Computed values

## MgPb2ZnTe4 in Pmm2, fixed MgCd2ZnTe4 cell
SCAN results
remark: doubtful: the cells may differ in a second way, such as a distortion that only some of them made, so their differences needn't come from the stated change
calculated bandgap: 0.16 eV

## LiAlS2 (lithium aluminum disulfide) in R3m
LDA results
calculated bandgap: 2.13 eV

## GeSnTe2 in P4/mmm, +4.5% shear strain between [001] and [110]
LDA results
calculated bandgap: 0.00 eV

## C10H8BCl2N2 in P-1
optB88-vdW results
remark: doubtful: the gap is so narrow that the bands may be crossed or inverted
calculated bandgap: 0.11 eV

## Mo2Ag3Co3 in Amm2, uniaxial strain ε = -3% along [010]
PBEsol+DMFT results
calculated bandgap: 0.00 eV

## Ru2Si in Fm-3m
PBEsol+DMFT results
calculated bandgap: 0.00 eV

## PdAu6Al in P4/mmm
PBEsol results
calculated bandgap: 0.00 eV

## alpha-Ti in P63/mmc, +6.75% shear strain between [0001] and [11-20]
HSEsol results
calculated bandgap: 0.00 eV
experiment: unstrained Ti (P63/mmc): band gap 0 eV (a metal, no gap)

## TaO2 in I41/a, +1.5% shear strain between [110] and [001]
r2SCAN+SOC results
calculated bandgap: 0.67 eV
experiment: TaO2 (P42/mnm): band gap 0.3 eV (film, spectroscopic ellipsometry)

## RhBiSe in P213, at 6 GPa
WC results
calculated bandgap: 0.34 eV

## In2Al6As6BiSb in Cm, +4.5% shear deformation between [100] and [010]
PBE0-1/3 results
calculated bandgap: 1.79 eV

## BaFePtP2 in F222
HSE06 results
calculated bandgap: 0.00 eV

## VPt2S6 in R-3, ferromagnetic (0001) planes stacked antiferromagnetically
HSE06 results
remark: doubtful: the run may have ended in a false, metastable or unconverged electronic or spin state
calculated bandgap: 0.00 eV

## Nb4Mn in I4/m
HSE06 results
calculated bandgap: 0.00 eV

## Ag2SnSe3 in Cmc21
PBE0 results
calculated bandgap: 1.38 eV
experiment: Ag2SnSe3 (phase not stated): band gap 0.81 eV (293 K, photoelectric measurements)

## IrMn in P4/mmm
HISS results
calculated bandgap: 0.00 eV

## CuPTe3 in P42/mnm, -2.25% biaxial strain in the (001) plane
r2SCAN results
calculated bandgap: 0.00 eV

## Tl2TaSCl5 in I4mm
HSE06 results
calculated bandgap: 3.23 eV

## V4W3 in I4/mmm, +3.6% shear deformation between [110] and [001]
AM05 results
calculated bandgap: 0.00 eV

## MgCrMn2B4 in Pmmm
SOGGA results
calculated bandgap: 0.00 eV

## CuAgTlAlS4 in I-4
WC results
calculated bandgap: 0.35 eV

## Co4Al3Ni3 in P3m1
r2SCAN results
calculated bandgap: 0.00 eV

## RbCdCl2Br in P4/mmm, fixed CsCdCl2Br cell
TASK results
calculated bandgap: 2.90 eV

## MnCuZn6 in P4/mmm, biaxially strained by +2% in the (001) plane
OFR2 results
calculated bandgap: 0.00 eV